We ran DFT (PBEsol) on Cu2Sb-type MnAlGe (space group P4/nmm, tetragonal) and found that its V/N is 14.4 Å³/atom. In the lab, it shows a volume of 15.15 Å³/atom (diffraction). We ran r2SCAN meta-GGA on a (111) slab of Rh (8.7 Å thick) and found that its work function φ is 5.13 eV. Experiment gives it a work function of 5.46 eV (single crystal, (111) face, recommended value from a review of measurements). When rhombohedral MgSnO3 (space group R32, rhombohedral) is calculated with DFT-LDA, the formation energy is -2.39 eV/atom. When a (11-20) slab of trigonal B2NP (space group P3m1, trigonal) (8.7 Å thick) is calculated with DFT (PBE), the surface energy γ is -0.17 J/m2. We ran GFN1-xTB (tight binding) on cubic BN (space group Fm-3m, cubic) and found that its V/N is 5.5 Å³/atom. Measurements on BN (F-43m) find a volume of 5.91 Å³/atom (diffraction). We ran LAK on the (110) surface of AlSb (space group F-43m) (13.1 Å film) and found that its E_vac − E_VBM is 5.04 eV. In the lab, it shows an ionisation energy of 5.22 eV ((110) face). We ran rVV10 on a sheet of 3R-MoTe2 (space group R3m) (1 layer) and found that its E_vac − E_VBM is 5.02 eV. In experiments on MoTe2 (P63/mmc), the ionisation energy is 4.9 eV ((0001) face, photoemission). When a (11-20) slab of rhombohedral ordered PbS0.5Se0.5 (space group R-3m, rhombohedral) (8.5 Å thick) is calculated with revPBE, the E_vac − E_VBM is 4.51 eV. When the (100) surface of rutile TiO2 (space group P42/mnm) (7.0 Å film) is calculated with DFT (PBE), the computed direct gap Eg,dir is 2.076 eV. Experimentally, bulk TiO2 (rutile, P42/mnm) has a smallest direct gap of 3.2 eV. When a (11-20) slab of hexagonal RhAl3 (space group P-6m2, hexagonal) (8.7 Å thick) is calculated with DFT (PBEsol), the work function φ is 4.21 eV. We ran PBE0 on the point defect Ga_Si (site 5 of 5) in tetragonal ordered Sn0.0625Ge0.0625Si0.875 (space group P-42m, tetragonal) (1 of 28 replaced) and found that its computed largest Eg near the Fermi energy is 0.471 eV and its computed E_gap (HOMO-LUMO) is 0.000 eV. We ran PET-OMat-S (machine-learned potential) on TaVO4 (space group Cmmm) and found that its V/N is 11.5 Å³/atom. We ran PBE+D3 on tetragonal ordered Ga0.8Al0.2P (space group I-4, tetragonal) (remark: doubtful: it includes the strain energy of another functional's geometry) and found that its formation energy is -0.48 eV/atom. We ran DFT (PBEsol) on a (110) slab of 3C-AlN (13.9 Å thick) and found that its average nearest-neighbor distance is 1.863 angstrom, its film thickness t from the outermost nuclear positions is 12.36 angstrom and its closest atom–atom distance is 1.787 angstrom. When Al2CTe (space group R3m) is calculated with PET-MAD-S 1.6 (machine-learned potential), the formation energy is -0.07 eV/atom. We ran DFT (PBEsol) on tetragonal Pb2MoWO8 (space group I-4, tetragonal) and found that its V/N is 14.8 Å³/atom.